First-principles data

Ta2VCo3 [R-3m] by HSE12s -> electronic density of states near the Fermi level (within about 0.4 eV) 0.568 states/eV per atom, highest zone-center phonon frequency of the computed cell 379.8 cm^-1
Ba1 Na4 P2 [R-3m, rhombohedral] by B3PW91 -> calculated lowest direct bandgap 1.897 eV
As3 Be4 Na1 [P4/mmm, tetragonal] by PBEsol -> minimum optical phonon frequency ω_min at the Γ point (imaginary modes negative) 63.34 cm^-1
InHF2 [C2/m] by LDA -> mean atomic volume 17.5 Å^3/atom
Na2MgZrSe4 [P2/m], +0.5% biaxial strain in the (010) plane by HSE12 -> calculated lowest direct bandgap 1.750 eV
Ru3 Si2 Zr1 [P6/mmm, hexagonal] by HISS -> electronic density of states near the Fermi level (within about 0.2 eV) 0.430 states/eV per atom
Co1 Sn1 [P21/m, monoclinic], constrained to the AuSn lattice by r²SCAN+rVV10 -> calculated energy band gap 0.00 eV; vs expt.: unstrained Co1 Sn1 (P6/mmm): band gap 0 eV (metallic, no gap)
Al4As2PSb [I-4] by PBEsol -> incompressibility 70 GPa
BaIrZn3 [I4mm] by WC (remark: doubtful: it includes the strain energy of another functional's geometry) -> formation enthalpy -0.15 eV/atom
Co1 Mn3 Ni4 [P4/mmm, tetragonal], uniaxial [110] strain of +1.6% by MEAM (force field) (remark: not the ground state; without LO-TO splitting) -> highest phonon wavenumber at q = 0 (without LO–TO splitting) 289 cm^-1
F6 Ge2 Ni1 [P-3, trigonal] by LDA -> total magnetic moment per atom 0.22 Bohr magnetons per atom
Hf3ZrSn2 [P-4m2] by HSE06 -> electronic density of states near the Fermi level (within about 0.2 eV) 0.561 states/eV per atom
cubic yttrium oxide by LC-ωPBE+SOC -> calculated lowest direct bandgap 10.99 eV; vs expt.: band gap 5.6 eV (cubic)
Ge1 Pt2 Si1 Ti2 [R3m, rhombohedral] by PET-OMat-S (machine-learned potential) -> C44 56.13 GPa, Poisson's ratio (Hill) 0.324, longitudinal wave speed c_L in a polycrystal 5.104 km/s, transverse elastic wave velocity in the polycrystal 2.604 km/s, Debye temperature (elastic) 334.6 K
Al1 Ga1 S8 W2 [Cm, monoclinic], +6.75% shear, axes [010] and [100] by LDA -> electronic density of states near the Fermi level (within about 0.4 eV) 0.220 states/eV per atom, strain energy per atom 13.20 meV atom⁻¹, shear stress σ_s 3.556 GPa
La1 Ru1 Si3 [I4mm, tetragonal] by LAK -> mean atomic volume 18.3 Å^3/atom
IrRhPt10 [I4/mmm], at 3 GPa by r2SCAN (remark: without LO-TO splitting) -> highest phonon wavenumber at q = 0 (without LO–TO splitting) 209 cm^-1
Fe1 K1 Lu2 S6 [R-3, rhombohedral] by r2SCAN (remark: without LO-TO splitting) -> highest phonon wavenumber at q = 0 (without LO–TO splitting) 317 cm^-1
Ta2Li [P21/m], at 15 GPa by r²SCAN+SOC -> mean atomic volume 15.3 Å^3/atom
CdMg2SO2 [Cm] by PBEsol -> formation enthalpy -1.71 eV/atom
Ge3Si [Pmma] by rVV10 -> minimum optical phonon frequency ω_min at the Γ point (imaginary modes negative) 67.49 cm^-1
Ba2 Li1 O6 Ti1 [Fm-3m, cubic] by r2SCAN (remark: doubtful: two programs disagree under PBEsol) -> total magnetic moment per atom 0.30 Bohr magnetons per atom
F6 I1 Rb1 [R-3, rhombohedral], constrained to the CsIF6 lattice by DD-RSH-CAM -> calculated energy band gap 8.05 eV
Cd2 Zr1 [Fddd, orthorhombic] by SCAN -> mean atomic volume 21.5 Å^3/atom
YVO4 [I41/amd] by r2SCAN -> minimum optical phonon frequency ω_min at the Γ point (imaginary modes negative) 92.42 cm^-1, directionally averaged lattice thermal conductivity κ_L at 300 K 9.417 W m⁻¹ K⁻¹, κ_ph(300 K) perpendicular to the c axis 8.258 W m⁻¹ K⁻¹, lattice thermal conductivity parallel to c (300 K) 11.73 W m⁻¹ K⁻¹, isotropic average of the lattice thermal conductivity tensor at 300 K in the absence of isotopic disorder 9.428 W m⁻¹ K⁻¹; vs expt.: thermal conductivity 7 W/(m K) (single crystal, along a, undoped, approximate literature average), thermal conductivity 8.9 W/(m K) (in the basal plane, 295 K, quasi-one-dimensional flash method), thermal conductivity 9.5 W/(m K) (single crystal, along c, undoped, approximate literature average)
nickel monosilicide [C2/m, monoclinic], constrained to the PtSi lattice by vdW-DF-cx -> electronic density of states near the Fermi level (within about 0.2 eV) 0.516 states/eV per atom, average Fermi velocity 6.567 10⁵ m/s
In2GaAl2P5 [R3m] by HISS -> calculated energy band gap 2.22 eV
Ir1 Mn1 [Cmmm, orthorhombic] by optB86b-vdW (remark: not the ground state) -> total magnetic moment per atom 0.65 Bohr magnetons per atom
Janus SnSSe [P3m1, trigonal] by PBEsol on HSE06 bands+SOC -> directionally averaged electron mobility at 300 K 66.81 cm²/Vs, electron mobility in the ab plane at 300 K 75.47 cm²/Vs, μ_e along c at 300 K 49.49 cm²/Vs, electron mobility along the stress direction at 300 K 75.47 cm²/Vs, mean transverse electron mobility (⊥ to the loading axis, 300 K) 62.48 cm²/Vs, orientation-averaged mobility of holes at 300 K 25.14 cm²/Vs
Cu3Au-type TiIr3, -2% (111) biaxial strain by PBEsol (remark: without LO-TO splitting) -> highest phonon wavenumber at q = 0 (without LO–TO splitting) 250 cm^-1
Ta2W2CN3 [Pmm2] by PBEsol -> mean atomic volume 10.4 Å^3/atom
Ag4 In1 Sb4 Sn3 [Pm, monoclinic] by PET-OMAD-S (machine-learned potential) -> transverse elastic wave velocity in the polycrystal 1.115 km/s, Debye temperature (elastic) 132.6 K